CaMgAg2Al2 [P-3m1, No. 164] / r2SCAN / E_f: -0.2 eV atom⁻¹
palladium(II) selenite [Pnma, No. 62] / r2SCAN / E_f: -0.7 eV atom⁻¹
Rb2CuBrCl3 [Aea2, No. 41] / r2SCAN+U+rVV10 / E_f: -1.6 eV atom⁻¹
Y5PdSe4 [C2/m, No. 12] / r2SCAN / E_f: -1.8 eV atom⁻¹
Ag2Au8Sn [C2/m, No. 12] / r2SCAN / E_f: 0.0 eV atom⁻¹
CsI7Br12 [P-1, No. 2] / r2SCAN+rVV10 / E_f: -0.2 eV atom⁻¹
Sc3Pd2PtGa3 [P-62m, No. 189] / r2SCAN / E_f: -1.0 eV atom⁻¹
Bi4Po2O9Br2 [P4mm, No. 99] / r2SCAN+rVV10 / E_f: -1.3 eV atom⁻¹
Bi2MoO4(TeO3)2 [C2/c] / r2SCAN+rVV10 / E_f: -1.5 eV atom⁻¹
YGaF6 [C2/m, No. 12] / r2SCAN+rVV10 / E_f: -3.6 eV atom⁻¹
K2Ca3I8 [C2/m, No. 12] / r2SCAN+rVV10 / E_f: -1.8 eV atom⁻¹
Zr6Co2Ag [Immm, No. 71] / r2SCAN / E_f: -0.1 eV atom⁻¹
Rb2PbCdCl6 [Fm-3m] / r2SCAN+rVV10 / E_f: -1.8 eV atom⁻¹
BaPd3Rh4O12 [Im-3, No. 204] / r2SCAN / E_f: -1.0 eV atom⁻¹
Nb2CrRh [P4/mmm] / r2SCAN / E_f: -0.2 eV atom⁻¹
Nb2Cr3Mn [R-3m] / r2SCAN / E_f: 0.1 eV atom⁻¹
Li2USnSe4 [P2/m, No. 10] / r2SCAN / E_f: -1.2 eV atom⁻¹
LiSrSnN [I4mm] / r2SCAN / E_f: -0.6 eV atom⁻¹
C4H12F10N2Th2 [P2_1/c, No. 14] / r2SCAN+rVV10 / E_f: -1.9 eV atom⁻¹
Ca2BN2Br [R-3m, No. 166] / r2SCAN / E_f: -1.6 eV atom⁻¹
ZrIrSn [P-62c, No. 190] / r2SCAN / E_f: -0.8 eV atom⁻¹
Sr2CuGe3 [Fmmm, No. 69] / r2SCAN / E_f: -0.6 eV atom⁻¹
Zn2InGa6 [C2/m, No. 12] / r2SCAN / E_f: 0.1 eV atom⁻¹
HfRh6Sn [P4/mmm, No. 123] / r2SCAN / E_f: -0.5 eV atom⁻¹
ErPdSn [P-62m, No. 189] / r2SCAN / E_f: -1.0 eV atom⁻¹
Tl2CuMgCl5 [Cmc2_1, No. 36] / r2SCAN+rVV10 / E_f: -1.4 eV atom⁻¹
YAg [Cmcm] / r2SCAN / E_f: -0.3 eV atom⁻¹ [lab value: YAg (Pm-3m): formation enthalpy -53.6 kJ/mol]
YPd4Al [Cmmm, No. 65] / r2SCAN / E_f: -0.9 eV atom⁻¹
YPd4CuAl2 [R-3m] / r2SCAN / E_f: -0.7 eV atom⁻¹
Ba2ScAlTe5 [Cmc21] / r2SCAN+rVV10 / E_f: -1.5 eV atom⁻¹
SrRuIr2Ga4 [R-3m, No. 166] / r2SCAN / E_f: -0.5 eV atom⁻¹
GdYAg2O4 [P-3m1, No. 164] / r2SCAN / E_f: -2.4 eV atom⁻¹